MN12-SX gives wurtzite BeO (space group P6_3mc) ((10-10)-plane biaxial strain: +2%, cell clamped out of plane) a calculated lowest direct bandgap of 9.136 eV. In experiments on unstrained BeO (wurtzite, P63mc), the band gap is 10.6 eV.